HSE06@PBE predicts that the zinc-blende AlP(110) surface (F4̄3m) (3.9 Å film) has an electron affinity χ of 3.49 eV.
rVV10 gives a two-dimensional structure of MgSiTe₃ (R3m) (2 layers) a cleaving energy of 0.39 J m⁻².
SCAN predicts that LaCo₂Ni₂Zn (Ama2) (remark: doubtful: it includes the strain energy of another functional's geometry) has a mixing energy relative to LaNi₄Zn and LaCo₄Zn in the P6̄m2 structure of 13.11 meV/atom.
PBE+D3(BJ) predicts that a two-dimensional structure of TiSnS₂Se₂ (P2/m) (1 layer) has a cleaving energy of 0.39 J m⁻².
GGA-PBE predicts that the scheelite-type CaMoO₄(001) surface (11.6 Å film) has an E_surf of 0.38 J m⁻².
GGA-PBEsol predicts that a neutral In antisite on the Sb site (In_Sb) (site 4 of 6) in In₅Al₃P₂Sb₆ (Pm) (32-atom cell) has a mean radial displacement of the defect's first coordination shell (positive outward) of -0.004 Å and a max. displacement of host atoms of 0.171 Å.
PBE+D3 predicts that the MgZnO₂(110) surface (P4/mmm) (4.2 Å film) has a theoretical smallest valence-to-conduction band gap at the same k-point of 2.704 eV. Experimentally, MgZnO2 (alloy, P63mc) has a band gap of 4.5 eV (film).
optB88-vdW predicts that the (001) surface of C49 TiSi2 (Cmcm) (5.3 Å film) has a workfunction of 4.66 eV. In the lab, TiSi2 (Fddd) shows a work function of 3.95 eV.